DFT results

GeSiN2O (Cm) by HSE06@PBE => calculated widest gap near the Fermi level 4.931 eV, calculated gap between filled and empty levels 4.931 eV
Sn2Pb3Se2S3 (C2/m) by PET-OMat-S (machine-learned potential) => shear modulus (Hill average) 24.25 GPa, Young's modulus (Hill average) 62.19 GPa, highest zone-centre vibration of the computed cell 193.6 cm⁻¹, energy of mixing from Pb3Sn2S5 and Pb3Sn2Se5 in the C2/m structure 6.715 meV/atom, Poisson's ratio (Hill average) 0.282, longitudinal speed of sound in a polycrystal 3.442 km/s
CdGeO3 (R-3c), (11-20) facet, 10.6 Å slab by LDA (remark: doubtful: the cells may differ in a second way, such as a distortion that only some of them made, so their differences needn't come from the stated change) => ionization potential 6.46 eV
In2SeS (R3m) by PBE+D3(BJ) => calculated band gap 0.57 eV
β-InSe by PBE0 => calculated widest gap near the Fermi level 1.734 eV, calculated gap between filled and empty levels 1.734 eV [lab value: band gap = 1.34 eV (single crystal, 17 K, optical absorption edge)]
HgBa (Pm-3m), (110) facet, 11.6 Å slab by PW91 => density of states within about 0.2 eV of the Fermi level 0.852 states/eV per atom
Al8Mo3 (C2/m), neutral molybdenum vacancy defect (11-fold site), Al-rich case, periodic cell with 33 atoms by r2SCAN => formation energy 1.35 eV
GaCaLiAs2 (P3m1), (11-20) facet, 8.3 Å slab by PBEsol => ionization potential 4.15 eV
Al9Ga2InN12 (P31m) by PBEsol => density 4.186 g/cm³, mean distance to the nearest neighbour 1.908 Å, lattice constant a 5.471 Å, lattice constant c 10.18 Å, mean distance from Ga to its 4 nearest neighbours 1.924 Å, mean distance from In to its 4 nearest neighbours 2.103 Å
SnGe9 (R3m), In substituting for Sn, 1 in 4 by GFN1-xTB (tight binding) => density of states within about 0.4 eV of the Fermi level 0.101 states/eV per atom
Nb2TaP3 (P-6m2), hafnium on the niobium site, 1/8 substitution by PBEsol => density of states within about 0.4 eV of the Fermi level 0.339 states/eV per atom
YSiGeTaO8 (I-4) by vdW-DF-C09 => hole mass (harmonic mean over directions) 1.553 m_e